Q: What does r²SCAN+rVV10 shifted to the HSE06 gap give for C18H14N8 [#2]?
A: The refractive index at 589 nm (at 38° from b) is 1.64, the refractive index at 589 nm (at 53° from b) is 1.92 and the refractive index at 589 nm (at 42° from a) is 2.08.

Q: What does r²SCAN shifted to the HSE06 gap give for AgScCr2O8·2H2O [P-1]?
A: The refractive index at 589 nm (at 34° from c) is 2.17, the refractive index at 589 nm (nearly perpendicular to the bc plane) is 2.21 and the refractive index at 589 nm (at 13° from b) is 2.29.

Task: estimate the r²SCAN shifted to the HSE06 gap result for FeSeS [#10].
Answer: refractive index at 589 nm (along b) 4.69, refractive index at 589 nm (at 33° from c) 4.96 and refractive index at 589 nm (at 31° from a) 6.28

Q: What does r²SCAN shifted to the HSE06 gap give for RaSrGa4O8 [#44]?
A: The refractive index at 589 nm (along a) is 1.78, the refractive index at 589 nm (along b) is 1.81 and the refractive index at 589 nm (along c) is 1.80.

Q: What does r²SCAN shifted to the HSE06 gap give for RaGdCuS3 [#63]?
A: The refractive index at 589 nm (along a) is 2.58, the refractive index at 589 nm (along b) is 2.47 and the refractive index at 589 nm (along c) is 2.59.

Q: What does r²SCAN+rVV10 shifted to the HSE06 gap give for Ba5P3H [P63/mcm]?
A: The refractive index at 589 nm (across c) is 3.73 and the refractive index at 589 nm (along c) is 3.12.

Task: estimate the r²SCAN shifted to the HSE06 gap result for SrB2O4 [Cc].
Answer: refractive index at 589 nm (at 44° from a) 1.65, refractive index at 589 nm (along b) 1.66 and refractive index at 589 nm (at 27° from c) 1.68
Experimentally, SrB2O4 (Pbcn) has a refractive index of 1.66 (powder, at 589 nm, greatest principal value, grain immersion).

Task: estimate the r²SCAN+U shifted to the HSE06 gap result for Mn3Fe5O12 [#1].
Answer: refractive index at 589 nm (nearly perpendicular to the ab plane) 2.48, refractive index at 589 nm (at 15° from a) 2.57 and refractive index at 589 nm (at 10° from b) 2.66

Q: What does r²SCAN shifted to the HSE06 gap give for Mg2B2O5 [#2]?
A: The refractive index at 589 nm (at 29° from a) is 1.58, the refractive index at 589 nm (at 42° from c) is 1.64 and the refractive index at 589 nm (at 46° from b) is 1.66.

Q: What does r²SCAN shifted to the HSE06 gap give for AlNb3(AsO4)6 [#146]?
A: The refractive index at 589 nm (across c) is 1.85 and the refractive index at 589 nm (along c) is 1.84.

Task: estimate the r²SCAN+rVV10 shifted to the HSE06 gap result for C2H4CdN8O2 [#2].
Answer: refractive index at 589 nm (nearly perpendicular to the bc plane) 1.55, refractive index at 589 nm (perpendicular to the ab plane) 1.88 and refractive index at 589 nm (along b) 1.96

Q: What does r²SCAN shifted to the HSE06 gap with spin–orbit coupling give for Bi2Te3 [#167]?
A: The refractive index at 589 nm (across c) is 3.70 and the refractive index at 589 nm (along c) is 3.40.
When Bi2Te3 (R-3m) is measured, the refractive index is 9.2. When Bi2Te3 (phase not stated) is measured, the refractive index is 9.2 (single crystal, in the basal plane, over 8-14 um wavelength).

Q: What does r²SCAN shifted to the HSE06 gap with spin–orbit coupling give for TlAcI [#164]?
A: The refractive index at 589 nm (across c) is 3.61 and the refractive index at 589 nm (along c) is 3.41.

Task: estimate the r²SCAN+rVV10 shifted to the HSE06 gap result for Rb2Pt3Se4 [#69].
Answer: refractive index at 589 nm (along a) 2.96, refractive index at 589 nm (along b) 3.04 and refractive index at 589 nm (along c) 3.36

Q: What does r²SCAN shifted to the HSE06 gap give for CuP3O8 [#12]?
A: The refractive index at 589 nm (at 21° from a) is 1.63, the refractive index at 589 nm (along b) is 1.64 and the refractive index at 589 nm (at 32° from c) is 1.67.

Q: What does r²SCAN+rVV10 shifted to the HSE06 gap give for KSb2Se4 [#2]?
A: The refractive index at 589 nm (at 10° from a) is 3.54, the refractive index at 589 nm (at 36° from c) is 4.03 and the refractive index at 589 nm (at 33° from b) is 4.64.

Task: estimate the r²SCAN+rVV10 shifted to the HSE06 gap result for AgGa2Te3I [Cm].
Answer: refractive index at 589 nm (along b) 2.92, refractive index at 589 nm (at 9° from c) 3.17 and refractive index at 589 nm (nearly perpendicular to the bc plane) 3.25

Task: estimate the r²SCAN shifted to the HSE06 gap result for InPO4 [#20].
Answer: refractive index at 589 nm (along a) 1.66, refractive index at 589 nm (along b) 1.72 and refractive index at 589 nm (along c) 1.71
Measurements on InPO4 (orthorhombic, Cmcm) find a refractive index of 1.608 (least principal value) and a refractive index of 1.623 (greatest principal value).

Q: What does r²SCAN shifted to the HSE06 gap give for PbTaF7 [#11]?
A: The refractive index at 589 nm (along b) is 1.70, the refractive index at 589 nm (at 9° from a) is 1.70 and the refractive index at 589 nm (nearly perpendicular to the ab plane) is 1.71.

Q: What does r²SCAN+rVV10 shifted to the HSE06 gap give for Ba3In2Sb4 [#58]?
A: The refractive index at 589 nm (along a) is 3.84, the refractive index at 589 nm (along b) is 4.25 and the refractive index at 589 nm (along c) is 4.11.

Task: estimate the r²SCAN shifted to the HSE06 gap result for SrSiF [R-3m].
Answer: refractive index at 589 nm (across c) 3.81 and refractive index at 589 nm (along c) 3.50

Q: What does r²SCAN+U shifted to the HSE06 gap give for CsNi(SeO4)2 [R-3]?
A: The refractive index at 589 nm (across c) is 2.10 and the refractive index at 589 nm (along c) is 2.08.

Task: estimate the r²SCAN+rVV10 shifted to the HSE06 gap result for C7H4FeN3O2S2 [#2].
Answer: refractive index at 589 nm (at 35° from a) 1.86, refractive index at 589 nm (at 53° from c) 2.11 and refractive index at 589 nm (at 24° from b) 2.54

Task: estimate the r²SCAN+U+rVV10 shifted to the HSE06 gap result for V3SBr4Cl3 [#8].
Answer: refractive index at 589 nm (at 31° from c) 2.15, refractive index at 589 nm (at 32° from a) 2.34 and refractive index at 589 nm (along b) 2.58